First-principles data

We ran SOGGA on Ca4Sn6AlZn [P1] and found that its near-Fermi-level density of states (DOS, window half-width ≈ 0.4 eV) is 0.475 states/eV per atom. When Sr7CaP4 [R3m] is calculated with HISS, the near-Fermi-level density of states (DOS, window half-width ≈ 0.4 eV) is 0.397 states/eV per atom. We ran optB86b-vdW on Pd10ZnCd [C2/m] and found that its near-Fermi-level density of states (DOS, window half-width ≈ 0.4 eV) is 1.169 states/eV per atom. We ran HSE06 on HfZrAu2Al2 [Amm2] (remark: doubtful: the cells may differ in a second way, such as a distortion that only some of them made, so their differences needn't come from the stated change) and found that its near-Fermi-level density of states (DOS, window half-width ≈ 0.4 eV) is 0.225 states/eV per atom. We ran LDA on Ti4AlSb [P-1] and found that its near-Fermi-level density of states (DOS, window half-width ≈ 0.4 eV) is 0.939 states/eV per atom. We ran r2SCAN+SOC on Hf8Rh2AgAu [I4/mmm] (-3% biaxial strain in the (110) plane, other dimensions held) and found that its near-Fermi-level density of states (DOS, window half-width ≈ 0.4 eV) is 0.536 states/eV per atom. When Co3NiV2Si6 [Fmm2] is calculated with MVS, the near-Fermi-level density of states (DOS, window half-width ≈ 0.4 eV) is 0.335 states/eV per atom. We ran r2SCAN+SOC on Ge7Si5C2 [R3m] and found that its near-Fermi-level density of states (DOS, window half-width ≈ 0.4 eV) is 0.073 states/eV per atom. We ran HSE06 on TaPt6Si4 [P-6m2] and found that its near-Fermi-level density of states (DOS, window half-width ≈ 0.4 eV) is 0.278 states/eV per atom. We ran HSE06+D3(BJ) on Nb4S3Se5 [P3m1] (+2.4% uniaxial strain along [1-100], other dimensions held) and found that its near-Fermi-level density of states (DOS, window half-width ≈ 0.4 eV) is 0.612 states/eV per atom, its strain energy is 6.512 meV/atom and its uniaxial normal stress (compression negative) is 4.203 GPa. When Mn3CoNi2 [P4/mmm] is calculated with optB86b-vdW, the near-Fermi-level density of states (DOS, window half-width ≈ 0.4 eV) is 0.842 states/eV per atom, the spin polarization ratio near the Fermi energy is 11.95 % and the maximum local spin moment is 3.409 μB. When Nb3WO8 [Pm-3m] (+1.6% uniaxial strain along [111]) is calculated with r2SCAN-L, the near-Fermi-level density of states (DOS, window half-width ≈ 0.4 eV) is 1.157 states/eV per atom, the strain energy is 1.042 meV/atom and the uniaxial normal stress (compression negative) is 2.461 GPa. When SrCaAg4 [Cm] is calculated with OFR2, the near-Fermi-level density of states (DOS, window half-width ≈ 0.4 eV) is 0.386 states/eV per atom. We ran GGA-PBEsol on InGa5PBi5 [P3m1] and found that its near-Fermi-level density of states (DOS, window half-width ≈ 0.4 eV) is 0.172 states/eV per atom, its isotropic shear modulus μ (Hill approximation) is 19.79 GPa, its Young's modulus E in the Hill approximation is 51.57 GPa, its elastic stiffness coefficient c11 is 69.26 GPa, its elastic stiffness coefficient c12 is 33.95 GPa and its elastic stiffness coefficient c13 is 23.75 GPa. When Sn2WMoTe8 [P3m1] is calculated with r2SCAN+rVV10, the near-Fermi-level density of states (DOS, window half-width ≈ 0.4 eV) is 0.351 states/eV per atom. When FePt3 [P4/mmm] is calculated with GGA-PBEsol, the near-Fermi-level density of states (DOS, window half-width ≈ 0.4 eV) is 0.928 states/eV per atom and the maximum local spin moment is 3.296 μB. Measurements on FePt3 (Pm-3m) find an ordered moment of 3.3 μB (for Fe, neutron diffraction). When YCo2GeAs [Fmm2] is calculated with optB86b-vdW, the near-Fermi-level density of states (DOS, window half-width ≈ 0.4 eV) is 0.654 states/eV per atom, the spin polarization ratio near the Fermi energy is 9.14 % and the maximum local spin moment is 0.620 μB. We ran MS-PBEl on Lu2AlSn3O6 [C2/m] (on the lattice of Lu2ScSn3O6) and found that its near-Fermi-level density of states (DOS, window half-width ≈ 0.4 eV) is 0.130 states/eV per atom. When Lu3ScB8 [P6/mmm] (-1% biaxial strain in the (11-20) plane) is calculated with r²SCAN, the near-Fermi-level density of states (DOS, window half-width ≈ 0.4 eV) is 0.259 states/eV per atom, the strain energy is 3.334 meV/atom and the average in-plane normal stress (+ tensile, − compressive) is -4.993 GPa. We ran GGA-PBEsol on Ba2CaSr3F6 [C2/m] and found that its near-Fermi-level density of states (DOS, window half-width ≈ 0.4 eV) is 0.471 states/eV per atom, its isotropic shear modulus μ (Hill approximation) is 16.46 GPa, its Young's modulus E in the Hill approximation is 43.34 GPa, its highest Gamma-point phonon wavenumber of the calculated cell is 304.1 1/cm, its excess enthalpy over a mechanical mixture of R-3m BaSrF2 and R-3m CaSrF2 is 5.094 meV/atom and its Poisson's ratio (Voigt–Reuss–Hill average) is 0.317. We ran GGA-PBEsol on SrRh2As2 [P3221] and found that its near-Fermi-level density of states (DOS, window half-width ≈ 0.4 eV) is 0.299 states/eV per atom. When ReB2 (rhenium diboride) [P63/mmc] is calculated with r2SCAN+rVV10, the near-Fermi-level density of states (DOS, window half-width ≈ 0.4 eV) is 0.348 states/eV per atom. We ran HSE06 on Ni2Li [P-3m1] and found that its near-Fermi-level density of states (DOS, window half-width ≈ 0.4 eV) is 0.439 states/eV per atom, its spin polarization ratio near the Fermi energy is -53.67 % and its maximum local spin moment is 0.847 μB. We ran HSE03 on Y4Ti4Ga3Ge [I4mm] and found that its near-Fermi-level density of states (DOS, window half-width ≈ 0.4 eV) is 0.713 states/eV per atom, its spin polarization ratio near the Fermi energy is -10.13 % and its maximum local spin moment is 0.863 μB. We ran GGA-PBEsol on MnFePtNi3 [P4mm] and found that its near-Fermi-level density of states (DOS, window half-width ≈ 0.4 eV) is 1.262 states/eV per atom, its spin polarization ratio near the Fermi energy is -19.29 % and its maximum local spin moment is 3.228 μB. When SnGeMo2O8 [Imm2] is calculated with r²SCAN (remark: not the ground state), the near-Fermi-level density of states (DOS, window half-width ≈ 0.4 eV) is 0.153 states/eV per atom, the spin polarization ratio near the Fermi energy is 96.81 %, the highest Gamma-point phonon wavenumber of the calculated cell is 748.7 1/cm, the maximum local spin moment is 1.349 μB and the excess enthalpy over a mechanical mixture of I41md SnMoO4 and I41md GeMoO4 is 7.091 meV/atom. We ran optB88-vdW on Ti8Fe2ZnCd [I4/mmm] (-0.75% uniaxial strain along [001]) and found that its near-Fermi-level density of states (DOS, window half-width ≈ 0.4 eV) is 0.812 states/eV per atom. When Ir6Zn3ZrAl2 [Immm] is calculated with optB88-vdW, the near-Fermi-level density of states (DOS, window half-width ≈ 0.4 eV) is 0.240 states/eV per atom. When Hf2TaV3N6 [R32] is calculated with WC, the near-Fermi-level density of states (DOS, window half-width ≈ 0.4 eV) is 0.434 states/eV per atom. When Ta4Mo [P-1] is calculated with HSE06, the near-Fermi-level density of states (DOS, window half-width ≈ 0.4 eV) is 0.754 states/eV per atom. We ran HSE06 on NbW2Mo9 [Immm] (-1.5% biaxial strain in the (010) plane) and found that its near-Fermi-level density of states (DOS, window half-width ≈ 0.4 eV) is 0.423 states/eV per atom, its strain energy is 11.88 meV/atom and its average in-plane normal stress (+ tensile, − compressive) is -8.198 GPa. When Fe6AlGaSi4 [I4/mmm] is calculated with WC, the near-Fermi-level density of states (DOS, window half-width ≈ 0.4 eV) is 0.634 states/eV per atom.